Simulation summary

* Ag2GaBiGeO6 [C2]: HSE06 calculated minimum direct band gap 3.618 eV, median optical transition energy 7.719 eV
* AsSeBr [P63mc]: PBEsol+D3 calculated minimum direct band gap 1.074 eV
* CdSiN2 [I-42d]: DD-r²SCANH calculated minimum direct band gap 4.051 eV
* NaBiTi2O6 [R3], +2.4% biaxial strain in the (0001) plane, other dimensions held: mBJ calculated minimum direct band gap 3.468 eV; vs lab value: unstrained Na0.5Bi0.5TiO3 (alloy, R3c): optical gap 3.03 eV (ceramic, direct-gap Tauc plot, UV-visible Tauc plot)
* Sr2AuO2I [No. 166]: HSEsol calculated minimum direct band gap 3.655 eV
* Ca2ScAgS4 [No. 10], -1.2% uniaxial strain along [100]: HSE06 calculated minimum direct band gap 2.161 eV, hole effective mass mh* harmonically averaged over directions 0.569 m0, E_strain 1.001 meV/atom, uniaxial stress σ (positive in tension) -1.187 GPa
* ScCsMo2O8 [No. 164]: PBEsol0 calculated minimum direct band gap 6.027 eV
* TeSe3O8 [Pm], +2% uniaxial strain along [010]: rev-vdW-DF2 calculated minimum direct band gap 3.350 eV
* CaVAsO6 [No. 149]: LC-ωPBE calculated minimum direct band gap 8.668 eV
* GaBr2I [No. 12], at 6 GPa: optB88-vdW calculated minimum direct band gap 2.464 eV
* CsPbInCl6 [P312], +1.5% biaxial strain in the (0001) plane, other dimensions held: mBJ calculated minimum direct band gap 4.966 eV
* Cd7HgS7Se [No. 160], +2% uniaxial strain along [0001], other dimensions held: HSE06 calculated minimum direct band gap 1.027 eV
* ScOI [No. 12]: HSE06+D3(BJ) calculated minimum direct band gap 3.322 eV, hole effective mass mh* harmonically averaged over directions 0.677 m0
* MgZn3S2Se2 [No. 25], on the lattice of CdZn3S2Se2: r²SCAN+rVV10 calculated minimum direct band gap 2.159 eV
* Mg4SiGe3P2As6 [No. 1], +1.5% uniaxial strain along [001], other dimensions held: EV93 calculated minimum direct band gap 1.510 eV
* SnMgSe2 [No. 26]: OFR2 calculated minimum direct band gap 1.993 eV
* KAlTe2 [No. 84], +3% biaxial strain in the (001) plane: M08-SO calculated minimum direct band gap 4.783 eV
* Ga6P4SbAs [No. 21]: B3LYP calculated minimum direct band gap 1.873 eV
* CS14 [No. 166]: HSE06+D3 calculated minimum direct band gap 3.776 eV, hole effective mass mh* harmonically averaged over directions 2.894 m0
* InS [No. 58], +1.5% uniaxial strain along [001], other dimensions held: HSE06 (remark: doubtful: a control may not isolate what it is meant to, or may not be quite as described) calculated minimum direct band gap 2.643 eV, hole effective mass mh* harmonically averaged over directions 0.710 m0, E_strain 1.521 meV/atom, uniaxial stress σ (positive in tension) 1.187 GPa; vs lab value: unstrained InS (orthorhombic, Pnnm): smallest direct gap 2.58 eV (single crystal, 10 K, optical absorption)
* CsRbH2 [P4/mmm], -2.4% biaxial strain in the (110) plane: GW (G0W0@PBE) calculated minimum direct band gap 4.712 eV
* C9H7P3 [No. 2]: HSE06+D3 calculated minimum direct band gap 1.958 eV
* Sr2LaTaO6 [No. 148], on the lattice of Ba2LaTaO6: HSE06 calculated minimum direct band gap 5.410 eV, Voigt–Reuss–Hill shear modulus 54.02 GPa, polycrystalline Young's modulus (Hill) 137.3 GPa, elastic tensor component C11 185.8 GPa, elastic tensor component C12 73.21 GPa, elastic tensor component C13 51.53 GPa
* C2Cl4N3P [Cmcm], at 6 GPa: DD-PBE0 calculated minimum direct band gap 5.506 eV
* Pb2OPo [P4/nmm]: RS-DDH calculated minimum direct band gap 1.026 eV
* C4S6 [P21/c], -1% biaxial strain in the (010) plane: HSE06+D3 calculated minimum direct band gap 2.543 eV, E_strain 0.162 meV/atom, mean in-plane stress σ∥ (positive = tensile) -0.075 GPa
* C4H9PO4Se [Pc]: evGW@r²SCAN calculated minimum direct band gap 7.552 eV
* HP1-SiS2 [No. 14], +3.6% shear strain between [010] and [100]: GW (G0W0@r²SCAN) calculated minimum direct band gap 5.264 eV
* Ti2ZrSnS8 [No. 10], on the lattice of Hf2ZrSnS8: GW (G0W0@r²SCAN) calculated minimum direct band gap 1.297 eV
* Cu3NbSe4 [No. 121]: PBEsol+SOC (remark: doubtful: the gap is so narrow that the bands may be crossed or inverted) calculated minimum direct band gap 0.327 eV; vs lab value: Cu3NbSe4 (P-43m): smallest direct gap 2.45 eV (powder, optical absorption)
* C14H18Br2At2N2 [No. 2], at 1.5 GPa: HSE06 calculated minimum direct band gap 3.448 eV
* CH4N2Se [No. 14], on the lattice of CH4N2S: HSE06+D3 calculated minimum direct band gap 4.931 eV